barium aluminum tantalate (space group Fm3̄m), 2 GPa by GGA-PBEsol (remark: without LO-TO splitting) => highest Γ-point phonon frequency 794 cm⁻¹
AlZn₃ (space group R3̄m), under biaxial strain of -3% in the (0001) plane by HSE (remark: doubtful: it relaxed to a cell whose proportions differ from the given one's by over 8%; without LO-TO splitting) => highest Γ-point phonon frequency 263 cm⁻¹
ZrIrPtAu (space group Pmmm) by r²SCAN (remark: without LO-TO splitting) => highest Γ-point phonon frequency 185 cm⁻¹
ZrHf₂SSe₅ (space group P3m1), 1 GPa by r2SCAN+rVV10 (remark: without LO-TO splitting) => highest Γ-point phonon frequency 323 cm⁻¹
Al₇NP₆ (space group I4̄m2) by GGA-PBEsol (remark: without LO-TO splitting) => highest Γ-point phonon frequency 518 cm⁻¹
A15 V3Sn (space group Pm-3n) by GGA-PBEsol (remark: without LO-TO splitting) => highest Γ-point phonon frequency 264 cm⁻¹
InGa₃PBi₃ (space group Pmm2), keeping the InGa₃PSb₃ lattice by PET-OMat-S (machine-learned potential) (remark: without LO-TO splitting) => highest Γ-point phonon frequency 282 cm⁻¹
CV₂ (space group P3̄m1), under uniaxial strain of +3% in the [0001] direction, other dimensions fixed by GFN1-xTB (tight binding) (remark: without LO-TO splitting) => highest Γ-point phonon frequency 404 cm⁻¹
CdLa₂PbO₆ (space group R3) by GGA-PBEsol (remark: without LO-TO splitting) => highest Γ-point phonon frequency 523 cm⁻¹
zinc blende magnesium selenide (space group F4̄3m) by HSE (remark: without LO-TO splitting) => highest Γ-point phonon frequency 272 cm⁻¹
Cr₂MoRh₉ (space group P3̄m1) by GGA-PBEsol (remark: without LO-TO splitting) => highest Γ-point phonon frequency 265 cm⁻¹
omega-iron by EAM (force field) (remark: without LO-TO splitting) => highest Γ-point phonon frequency 275 cm⁻¹
InAsS (space group P21/m), +0.8% uniaxial strain along [100] by GGA-PBEsol (remark: without LO-TO splitting) => highest Γ-point phonon frequency 281 cm⁻¹
AlB2-type TiB2 (space group P6/mmm) by HSEsol (remark: without LO-TO splitting) => highest Γ-point phonon frequency 931 cm⁻¹
AgAsSnS₄ (space group Imma) by PET-OMAD-S (machine-learned potential) (remark: without LO-TO splitting) => highest Γ-point phonon frequency 333 cm⁻¹
AlAsSiSe (space group P3m1) by HSE06+D3 (remark: without LO-TO splitting) => highest Γ-point phonon frequency 504 cm⁻¹
NaSrZnBi (space group F-43m), on the lattice of NaSrHgBi by LDA (remark: without LO-TO splitting) => highest Γ-point phonon frequency 147 cm⁻¹
TaZrS3Te (space group P3m1) by rVV10 (remark: without LO-TO splitting) => highest Γ-point phonon frequency 352 cm⁻¹
PbTi2O5 (space group Pmmn) by GGA-PBEsol (remark: without LO-TO splitting) => highest Γ-point phonon frequency 858 cm⁻¹
Mg3SSe2 (space group Immm), at 2.5 GPa by GGA-PBEsol (remark: without LO-TO splitting) => highest Γ-point phonon frequency 277 cm⁻¹
zinc-blende BeSe (space group F-43m), -1.5% biaxial strain in the (001) plane by GGA-PBEsol (remark: without LO-TO splitting) => highest Γ-point phonon frequency 521 cm⁻¹ [experiment: BeSe (F-43m): highest zone-centre phonon = 501 cm⁻¹ (film, Raman scattering)]
InZnF₃ (space group Pm3̄m) by LDA (remark: without LO-TO splitting) => highest Γ-point phonon frequency 398 cm⁻¹
HfMoTi₂Si₄ (space group Pm) by PET-OMat-S (machine-learned potential) (remark: without LO-TO splitting) => highest Γ-point phonon frequency 442 cm⁻¹
delafossite copper aluminum oxide (space group R3̄m) by r²SCAN (remark: without LO-TO splitting) => highest Γ-point phonon frequency 778 cm⁻¹ [experiment: highest zone-centre phonon = 767 cm⁻¹ (delafossite, powder, Raman spectroscopy)]
NbCu₃ (space group P4/mmm) by SG4 (remark: without LO-TO splitting) => highest Γ-point phonon frequency 256 cm⁻¹
Mg₃Hg₃Se₅Te (space group P3m1), keeping the Cd₃Hg₃Se₅Te lattice by GGA-PBEsol (remark: without LO-TO splitting) => highest Γ-point phonon frequency 282 cm⁻¹
Ti₃Sn (space group Pm3̄n) by GGA-PBEsol (remark: without LO-TO splitting) => highest Γ-point phonon frequency 315 cm⁻¹
nickel disilicide (space group Fm3̄m), under biaxial strain of +3.6% in the (111) plane by GGA-PBEsol (remark: without LO-TO splitting) => highest Γ-point phonon frequency 329 cm⁻¹
Si₅C₃Ge₂ (space group I4̄m2) by PET-OMat-S (machine-learned potential) (remark: without LO-TO splitting) => highest Γ-point phonon frequency 686 cm⁻¹
Mg₂Zn₄S₃Se₃ (space group P2/m) by SevenNet-0 (machine-learned potential) (remark: without LO-TO splitting) => highest Γ-point phonon frequency 279 cm⁻¹
TiVMo₂O₆ (space group R3), under biaxial strain of +3.6% in the (0001) plane by GGA-PBEsol (remark: doubtful: it relaxed to a cell whose proportions differ from the given one's by over 8%; without LO-TO splitting) => highest Γ-point phonon frequency 589 cm⁻¹
AgCu5 (space group P4/mmm), +1.5% uniaxial strain along [110], other dimensions held by HSE (remark: without LO-TO splitting) => highest Γ-point phonon frequency 217 cm⁻¹